Formula & Space group & System & Method & Remark & Result & experimental value \\
\hline
InGaNAs & Pmm2 & - & PBEsol+D3(BJ) & - & calculated E_gap 0.00 eV & - \\
PbSiBi2 & P3m1 & - & PBEsol & - & lattice constant a 4.732 angstrom; c 6.829 angstrom; ρ 8.189 g cm⁻³; mean NN distance 2.960 angstrom & - \\
monoclinic Co9Ag2Cu & Pm, #6 & +4.5% shear, axes [100] and [010] & PET-OMat-S (machine-learned potential) & - & E(ε) − E(0) 4.858 meV/atom; shear component of the stress tensor 2.840 GPa & - \\
Mg3SeTe2 & P3m1 & - & BLYP & - & volume per atom 33.0 Å3/atom & - \\
TaNbP2 & Pmm2 & - & MACE-MPA-0 (machine-learned potential) & - & volume per atom 15.5 Å3/atom & - \\
RuNiGe2 & P4/mmm & +3% biaxial strain in the (001) plane, other dimensions held & PBE & - & mean NN distance 2.643 angstrom; distance from germanium to the closest atom in its first coordination shell 2.629 angstrom; longest Ge–neighbour distance in the first coordination sphere 3.145 angstrom & - \\
cubic Li3Au & Fm-3m, #225 & - & LDA & - & volume per atom 14.0 Å3/atom & volume 15.64 Å³/atom (diffraction) \\
MgO & - & - & LAK & - & Voigt–Reuss–Hill shear modulus 138.5 GPa; VRH-averaged elastic modulus E 327.4 GPa; elastic modulus C11 316.5 GPa; elastic modulus C12 98.94 GPa; elastic modulus C44 162.9 GPa & shear modulus 128 GPa (recommended reference value G0, fully dense), Young's modulus 315 GPa (ceramic, 298 K, typical value), C11 296.8 GPa (periclase, single crystal, 298 K), C12 95.4 GPa (rocksalt, single crystal, Brillouin scattering), C44 155 GPa (cubic, single crystal, 298 K) \\
RhGe & Pnma & - & r2SCAN & doubtful: it includes the strain energy of another functional's geometry & enthalpy of formation -0.56 eV atom⁻¹ & formation enthalpy -113.8 kJ/mol (direct synthesis calorimetry) \\
GaAlSb2 & P3m1 & -1.5% biaxial strain in the (11-20) plane & PBE & doubtful: the gap is so narrow that the bands may be crossed or inverted & calculated minimum direct band gap 0.054 eV & - \\
orthorhombic InSbTe3 & Immm, #71 & at p = 2 GPa & PBE & - & calculated E_gap 0.00 eV & - \\
SrCN2 & R-3m & - & revPBE & doubtful & near-Fermi-level density of states (DOS, window half-width ≈ 0.2 eV) 0.111 states/eV per atom & - \\